First-principles data

| Compound | Space group | Functional | Result | measured |
|---|---|---|---|---|
| orthorhombic BaMnF₄ | Cmc2₁ | r²SCAN+U | maximum spin moment within an atomic sphere 4.20 Bohr magnetons; E(best non-AM order) − E(best AM order) -9.7 meV per magnetic atom | ordered moment = 4.8 μB (for Mn, neutron diffraction) |
| tetragonal Ca₈Bi₅Sb | I4̄ | r²SCAN+rVV10 | DOS at the Fermi level (SOC included) 0.39 per eV per atom | - |
| Sr3Ag4Sn4 | Immm | r²SCAN | nearest-neighbour spacing d(Sn–Sn) 2.83 Å; NN Ag–Sn separation 2.84 Å; NN Sr–Sn separation 3.38 Å | - |
| monoclinic LiMnP₂S₆ | C2/c | r²SCAN+rVV10 | CBM effective mass 7.70 m_0 | - |
| BaLaZn4 | Imm2 | r²SCAN | real permittivity ε′ at 633 nm -5.9; ε2 at 633 nm 19 | - |
| trigonal Rb₃Na₂MgF₉ | P3̄m1 | r²SCAN | NN Mg–F separation 1.97 Å; NN Na–F separation 2.21 Å; NN Rb–F separation 2.97 Å | - |
| monoclinic Sr₄Pd₂Ag₅ | P2/m | r²SCAN | real permittivity ε′ at 633 nm -4.4; ε2 at 633 nm 11 | - |
| monoclinic Ti₄₅Se₁₆ | C2/m | r²SCAN | DOS at the Fermi level 0.71 per eV per atom | - |
| tetragonal SrCaBiF₂ | I4mm | r²SCAN | small-sphere absorption in water over the 400–700 nm range 39 μm²/μm³; small-sphere absorption in water over the 700–1350 nm range 2.1 μm²/μm³ | - |
| monoclinic Zr₇In₃ | C2/m | r²SCAN | width of the energy range where the principal components of Re ε differ in sign 0.00 eV; interband ε2 averaged over 800–2500 nm 45 | - |
| rhombohedral Li₄BiSc₃S₈ | R3̄m | r²SCAN | r²SCAN bandgap excluding SOC 1.78 eV | - |
| rhombohedral K₃Tb₃HfS₈ | R3̄m | r²SCAN+rVV10 | density of states effective mass for electrons 0.67 m_0; effective density of states in the conduction band at 300 K 1.4e+19 per cm³; E_CB2 − E_CB1 0.25 eV; effective hole mass 0.85 m_0; density-of-states mass md* for holes 1.9 m_0; hole effective density of states (Nv) at 300 K 6.7e+19 per cm³ | - |
| La6Ga2N | C2/m | r²SCAN | plasma frequency 2.33 eV; RMS Fermi velocity 3.26 ×10⁵ m/s; product of electrical resistivity ρ and carrier mean free path λ 32.7 ×10⁻¹⁶ Ω m²; lowest plasma frequency ωp 2.14 eV; max. plasma freq. 2.57 eV; resistivity × MFP along the best axis 27.7 ×10⁻¹⁶ Ω m² | - |
| monoclinic C₁₁H₁₁N₃O₆S | Cc | r²SCAN+rVV10 | CBM effective mass 15.00 m_0 | - |
| orthorhombic Tb₂GeNbN₅ | Cmc2₁ | r²SCAN | enthalpy of formation -1.27 eV atom⁻¹ | - |
| monoclinic LiTl₂GaI₄ | P2/m | r²SCAN+rVV10 | enthalpy of formation -0.74 eV atom⁻¹ | - |
| Cs2AuH5 | I4mm | HSE06 | theoretical direct band gap 2.29 eV; theoretical fundamental gap including spin–orbit effects 2.31 eV; theoretical direct gap Eg,dir with spin-orbit coupling included 2.31 eV | - |
| orthorhombic RaGdCuTe₃ | Cmcm | r²SCAN+rVV10 | E_hull 0.0 meV/atom; cohesive energy Ec 4.37 eV atom⁻¹; calculated density 7.12 g/cm³; formation enthalpy with spin-orbit coupling -1.427 eV atom⁻¹ | - |
| trigonal KDyVCl₆ | P3̄1c | r²SCAN+U+rVV10 | mean Bader atomic volume of potassium 21.5 Å3; mean Bader atomic volume of dysprosium 15.1 Å3; mean Bader atomic volume of vanadium 11.4 Å3; mean Bader atomic volume of chlorine 33.6 Å3 | - |
| monoclinic CsTlCoBr₄ | P2₁/m | HSE06 | theoretical direct band gap 3.71 eV; theoretical fundamental gap including spin–orbit effects 3.60 eV | - |
| tetragonal SrMgCuGe₂ | I4̄m2 | r²SCAN | theoretical bandgap energy 0.00 eV | - |
| cubic Ga₃Sn | Fm3̄m | r²SCAN | enthalpy of formation 0.22 eV atom⁻¹ | - |
| tetragonal Ni₉Zn₂Sn | P4/mmm | r²SCAN+SOC | anisotropy constant K 0.20 MJ/m³; E_MAE 0.022 meV per magnetic atom; magnetocrystalline anisotropy field μ₀H_A 1.8 T; dimensionless magnetic hardness (κ) 1.77; BH_max limit 16 kJ/m³; spin magnetization μ₀M 0.28 T | - |
| Li6NiBr8 | Fm-3m | r²SCAN+U | CBM effective mass 4.10 m_0 | - |